CsTlTiO3 [Cmcm, no. 63] / HSEsol / volume per atom 20 Å3/atom
Na2CdH4 [Fddd] / DFT-PBE / theoretical density 2.61 g cm⁻³ / energy above the convex hull of competing phases 36 meV/atom / atomisation energy per atom 1.79 eV atom⁻¹
KBe4SbO7 [P63mc], compare: mixture / RPBE against the same mixture / RPBE reaction energy for formation from the competing phases 11 meV/atom
NaClO3 [P213] / DFT (r2SCAN) / optical dielectric constant calculated with r2SCAN 2.32; vs measured: electronic permittivity = 2.26 (square of refractive index, labelled sodium D line)
Sr2MgP2 [P21/c, no. 14] / r2SCAN+rVV10 / volume per atom 26 Å3/atom
LuScAs [P4/nmm, no. 129] / DFT-PBE / magnetic moment 0.1 μB per atom
LuUO4 [I4/mcm, no. 140] / DFT (r2SCAN) / formation energy per atom -3.8 eV atom⁻¹
LiZnPS4 [P-421m, no. 113] / r2SCAN+rVV10 / volume per atom 21 Å3/atom; vs measured: LiZnPS4 (I-4): volume = 20.96 Å³/atom (diffraction)